First-principles data

formula & symmetry & system & experiment & method & remark & result \\
\hline
Fe$_2$Co$_2$Ni & #160 & - & - & EAM (force field) & - & single-crystal elastic constant C44 41.82 GPa; Poisson's ratio (Hill) 0.353; speed of sound (longitudinal, polycrystalline) 4.968 km s⁻¹; v$_t$ (polycrystal) 2.368 km s⁻¹; elastic-constant Debye temperature T$_D$ 353.5 K \\
ordered Ge$_{0.5}$Sn$_{0.5}$SSe & - & atomically thin sheet & - & DFT-PBEsol & - & ionization energy 5.87 eV \\
MnCo & #123 & same cell size and shape as MnPd & - & LAK & doubtful: it relaxed to a cell whose proportions differ from the given one's by over 8% & net spin moment 0.84 μB per atom \\
GeBi$_2$S$_4$ & #119 & - & - & DFT-PBEsol & - & calculated band gap 0.00 eV \\
LaPt5 & P6/mmm & +1.5% biaxial strain in the (0001) plane & - & DFT-PBEsol & - & total energy per atom referenced to zero strain 8.538 meV atom⁻¹; mean in-plane stress σ$_∥$ (positive = tensile) 4.927 GPa \\
beta-HfNI & - & - & - & r2SCAN+rVV10 & without LO-TO splitting & top zone-centre optical mode 623 cm-1 \\
NbN & Fm-3m & on the lattice of HfN & unstrained NbN (Fm-3m): band gap 0 eV (a metal, no gap) & DFT-PBEsol & - & calculated band gap 0.00 eV \\
Zr$_2$CN & #166 & (0001) biaxial strain, ε = +1% & - & LAK & - & near-Fermi-level density of states (DOS, window half-width ≈ 0.2 eV) 0.234 states/eV per atom; ⟨v$_F$⟩ 8.696 10⁵ m/s \\
GaN & - & +1% (0001) biaxial strain, out-of-plane dimension fixed & - & rSCAN & - & total energy per atom referenced to zero strain 3.447 meV atom⁻¹; mean in-plane stress σ$_∥$ (positive = tensile) 5.096 GPa \\
zinc-blende ZnS & F-43m & -2.4% biaxial strain in the (001) plane & unstrained ZnS (cubic, F-43m): electron mass 0.34 m_e & DFT (LDA) & - & electron effective mass 0.17 m₀ \\
AuBiBr$_4$ & #65 & - & - & PET-MAD-S 1.6+D3(BJ) (machine-learned potential) & without LO-TO splitting & top zone-centre optical mode 184 cm-1 \\
HfZr$_2$N$_3$ & #139 & - & - & DFT-PBE & doubtful: it includes the strain energy of another functional's geometry & enthalpy of formation -1.79 eV per atom \\
MoSSe & #187 & - & - & GFN1-xTB (tight binding) & doubtful: it relaxed to a cell whose proportions differ from the given one's by over 8% & cell volume per atom 19.0 Å³ per atom \\
ordered InP$_{0.25}$Sb$_{0.75}$ & #156 & same cell size and shape as In$_4$AsSb$_3$ & - & DFT-PBEsol & - & avg. NN distance r$_{NN}$ 2.736 Å; mean bond length between the P site and its 4 nearest neighbours 2.672 Å \\
WNbCN & #187 & - & - & DFT-r2SCAN & - & near-Fermi-level density of states (DOS, window half-width ≈ 0.2 eV) 0.433 states/eV per atom; ⟨v$_F$⟩ 5.116 10⁵ m/s \\
TaMo & Pm-3m & +1.5% biaxial strain in the (111) plane & - & DFT-r2SCAN & without LO-TO splitting & top zone-centre optical mode 228 cm-1 \\
PtNi3Si2 & P-3m1 & - & - & DFT-r2SCAN & - & near-Fermi-level density of states (DOS, window half-width ≈ 0.2 eV) 0.525 states/eV per atom \\
CrCoBr4 & Cmmm & - & - & SevenNet-l3i5 (machine-learned potential) & - & softest optical mode frequency at q = 0 (negative if unstable) 21.80 cm-1 \\
Ti$_3$Al$_4$ & #12 & - & - & DFT-r2SCAN & - & near-Fermi-level density of states (DOS, window half-width ≈ 0.2 eV) 0.647 states/eV per atom \\
CdSnS$_2$ & #160 & - & - & AM05 & doubtful & electron effective mass 0.65 m₀ \\
NiAg & #166 & +1% uniaxial strain parallel to [0001] & - & DFT-PBEsol & - & unit cell dimension a 2.683 Å; lattice constant c 13.09 Å; density 10.17 g cm⁻³; avg. NN distance r$_{NN}$ 2.675 Å; minimum distance from Ni to its nearest neighbors 2.675 Å; maximum first-shell bond length around nickel 2.683 Å \\
KAg$_2$AsO$_4$ & #121 & uniaxial [110] strain of +3%, laterally clamped & - & DFT-PBE & - & avg. NN distance r$_{NN}$ 2.052 Å; minimum distance from O to its nearest neighbors 1.739 Å; maximum first-shell bond length around oxygen 1.746 Å \\
ordered Na$_{0.5}$Li$_{0.5}$Cl$_{0.5}$Br$_{0.5}$ & #160 & at a pressure of 0.5 GPa & - & GW (G0W0 from PBE) & - & calculated band gap 7.06 eV \\
LuInGa2O6 & P-3m1 & -3% biaxial strain in the (0001) plane, other dimensions held & - & DFT-PBEsol & doubtful & total energy per atom referenced to zero strain 30.91 meV atom⁻¹ \\
Mg$_2$SnZnO$_4$ & #107 & at a pressure of 4 GPa & - & DFT-PBEsol & - & cell volume per atom 11.2 Å³ per atom \\
ZnGeO$_2$ & #12 & at a pressure of 6 GPa & - & optB88-vdW & - & cell volume per atom 11.6 Å³ per atom \\
cubic ZrO$_2$ & #225 & at a pressure of 1.5 GPa & - & RPBE & - & electron effective mass 0.80 m₀ \\
Sc$_3$In$_3$AlN$_7$ & #8 & +3% (001) biaxial strain, out-of-plane dimension fixed & - & mBJ & - & harmonic average of the effective mass of holes over crystal directions 0.916 m₀ \\
Ti8Si7Ge & P2/m & - & - & PET-OMAD-S (machine-learned potential) & doubtful & compression modulus 131 GPa \\
MoCoSi & P-62m & +1.5% uniaxial strain along [11-20] & - & WC & - & calculated band gap 0.00 eV \\
C & - & atomically thin sheet, in-plane ε$_{xx}$ = ε$_{yy}$ = -1.6% & - & PET-OMat-S (machine-learned potential) & - & total energy per atom referenced to zero strain 17.68 meV atom⁻¹; mean in-plane 2D stress (positive = tensile) -6.965 N/m \\
Zr$_4$LiAlC$_2$ & #187 & - & - & DFT-PBEsol & - & near-Fermi-level density of states (DOS, window half-width ≈ 0.2 eV) 0.620 states/eV per atom \\